Calculated properties

formula & symmetry & case & experiment & functional & remark & result \\
\hline
SnMoS$_4$ & P$\bar{6}$m2 & biaxial ε$_∥$ = +0.75%, (0001) plane & - & PBE+D3(BJ) & - & strain along the (0001) plane normal -0.226 % \\
Ga4P3As & P-4m2 & - & - & r2SCAN+D3(BJ) & - & V/N 21 Å³/atom \\
α-Sn & Fd$\bar{3}$m & (001) in-plane biaxial strain of +1.5%, no out-of-plane cell relaxation & Sn (diamond cubic (alpha-Sn), Fd-3m): highest zone-centre phonon = 198 cm⁻¹ (film, 300 K, Raman spectroscopy) & PBEsol & without LO-TO splitting & top zone-centre optical mode 175 cm^-1 \\
CsBaSb$_4$ & Pm & biaxial ε$_∥$ = -0.5%, (100) plane & - & PBE & - & V/N 41 Å³/atom \\
AgGa$_3$ & Cmmm & - & - & SevenNet-l3i5 (machine-learned potential) & doubtful: it relaxed to a cell whose proportions differ from the given one's by over 8% & formation energy 0.0 eV/atom \\
B20 RuSi & - & - & - & AM05 & - & V/N 13 Å³/atom \\
MoW$_3$S$_2$Se$_6$ & - & nanosheet, in-plane ε$_{xx}$ = ε$_{yy}$ = -1.5% & - & GFN1-xTB (tight binding) & - & strain energy 5.349 meV atom⁻¹; average in-plane stress (tensile positive) -1.894 N/m \\
NbWSi$_4$ & C2/m & +0.75% strain applied along the [010] axis & - & rev-vdW-DF2 & - & mean density of states in a window of roughly ±0.2 eV centred on E$_F$ 0.257 states/eV per atom \\
PbGe$_2$SiO$_8$ & C2 & - & - & PBE & - & electron effective mass 0.68 m0 \\
Cu$_2$O$_3$ & Pn$\bar{3}$m & - & - & r²SCAN & - & calculated bandgap 0.0 eV \\
Mg3ZnO4 & P3m1 & +1.5% biaxial strain in the (11-20) plane & - & PBEsol & - & V/N 12 Å³/atom \\
TaSbS$_5$ & P2/m & - & - & PBEsol & - & d$_{avg}$ (S site to first-shell neighbours) 2.495 Å \\
GaAlO3 & R3c & +2.4% uniaxial strain along [0001] & GaAlO3 (alloy, R-3c): band gap = 6.45 eV (film, XPS energy-loss onset) & PBE0@PBE & - & calculated min. direct gap 6.298 eV \\
In$_2$AlSb$_3$ & I$\bar{4}$m2 & - & - & PBEsol & - & B$_0$ 47 GPa \\
Mo$_3$S$_4$Te$_2$ & - & nanosheet, uniaxial strain of +1.6% parallel to the shortest primitive vector & - & PBEsol & doubtful & electron affinity (EA) 3.5 eV \\
Mg$_2$ZrGeO$_6$ & Pmm2 & - & - & PBE+D3(BJ) & - & calculated min. direct gap 2.892 eV \\
GeC & P6$_3$/mmc & - & - & PET-OMat-S (machine-learned potential) & doubtful: it includes the strain energy of another functional's geometry & formation energy 0.8 eV/atom \\
TaN & I41md & - & TaN (P6/mmm): volume = 11.28 Å³/atom (diffraction) & r²SCAN & - & V/N 11 Å³/atom \\
FeAl & Pm$\bar{3}$m & - & - & PBE & - & net spin moment 0.4 μB per atom \\
ZrCoAs & P4/nmm & - & - & PBE & - & mean density of states in a window of roughly ±0.4 eV centred on E$_F$ 0.804 states/eV per atom; E − E(F$\bar{4}$3m ordering) 616.9 meV atom⁻¹ \\
CuAsCl$_4$ & C2/m & - & - & PET-OMAD-S+D3(BJ) (machine-learned potential) & without LO-TO splitting & top zone-centre optical mode 285 cm^-1 \\
ordered Ge$_{1.5}$Si$_{1.5}$N$_4$ & R3 & (0001) in-plane biaxial strain of -4.5%, no out-of-plane cell relaxation & - & PBEsol & doubtful & electron effective mass 1.09 m0 \\
rock-salt HoBi & - & strained +3% in shear between [110] and [001] & HoBi (Fm-3m): ordered moment = 10.3 μB (for Ho, give or take 0.6, at a low temperature, by neutron diffraction, on a single crystal) & PBEsol & - & highest spin magnetic moment among all atomic sites 3.649 μB; shear stress 0.105 GPa \\
Ga$_2$AlAs$_3$ & Imm2 & biaxial ε$_∥$ = +2%, (001) plane & - & GLLB-SC & - & electron effective mass 0.07 m0 \\